WB₄ (space group Immm) by r2SCAN -> volume per atom 8.5 A^3/atom; vs experimental value: WB4 (P63/mmc): volume 7.42 Å³/atom (diffraction)
Y₂ScAs₂ (space group P4/mbm), neutral yttrium-site vacancy (V(Y)), cell size N_atoms = 30 by LDA -> N(E) within ~0.4 eV of EF 0.700 states/eV per atom
V₃Ru (space group Cmcm), (001) face, 6.3 Å thick film by PBEsol -> N(E) within ~0.2 eV of EF 1.284 states/eV per atom
Ba₅Sr₂ (space group R3̄m), (112̄0) face, 3.4 Å thick film by PBEsol -> surface energy per unit area 0.43 J m⁻²
V2CrCo (space group P4/mmm) by LDA -> calculated electronic band gap 0.00 eV
Zr₂Ti₃NbN₆ (space group Pm), neutral zirconium antisite on the titanium site (Zr(Ti)) (site 3 of 3), pure-element reservoirs, 24-atom supercell by r2SCAN -> formation enthalpy 0.24 eV
Ti₂Ag₃ (space group P4/nmm) by PBEsol (remark: without LO-TO splitting) -> maximum zone-center phonon frequency (no LO-TO splitting) 286 cm-1
Pt₂NiCuAl₆ (space group Cm), substitutional gold on the platinum site (Au(Pt)) (next to 8 Al, 2 Cu and 1 Pt), 1 out of 6 by SevenNet-l3i5 (machine-learned potential) -> ΔE_sub 1.62 eV
BeGeN2 (space group Pna21), (100) surface, 7.7 Å film by PET-MAD-S 1.6 (machine-learned potential) -> surface energy per unit area 2.14 J m⁻²
Sc3Zr (space group P63/mmc), (0001) surface, 7.6 Å film by r2SCAN -> N(E) within ~0.2 eV of EF 1.732 states/eV per atom
Ba₅CaMg₄ (space group P4/mmm), (101) face, 8.4 Å thick film by r2SCAN -> surface energy per unit area 0.49 J m⁻²
PtAu₂Cu₄ (space group I4/mmm), substitutional silver on the platinum site (Ag(Pt)), 1 out of 4 by r2SCAN -> N(E) within ~0.4 eV of EF 0.302 states/eV per atom
Ba₂SnPbRh₂Ge₄ (space group Amm2) by WC -> N(E) within ~0.4 eV of EF 0.423 states/eV per atom, energy relative to the composition-weighted average of BaSnRhGe₂ and BaPbRhGe₂ in their I4mm forms -0.355 meV atom⁻¹
CsSnF2Br (space group Cm), neutral F vacancy, 35-atom cell, from the pure elements by PBEsol -> formation enthalpy 4.76 eV
CuMnBiSe3 (space group P21/m), (010) surface, 3.9 Å film by HSE06 (remark: not the ground state) -> calculated electronic band gap 1.64 eV
Zr₃TaC₂N₂ (space group R3̄m), (112̄0) face, 4.8 Å thick film by PBEsol -> N(E) within ~0.2 eV of EF 0.505 states/eV per atom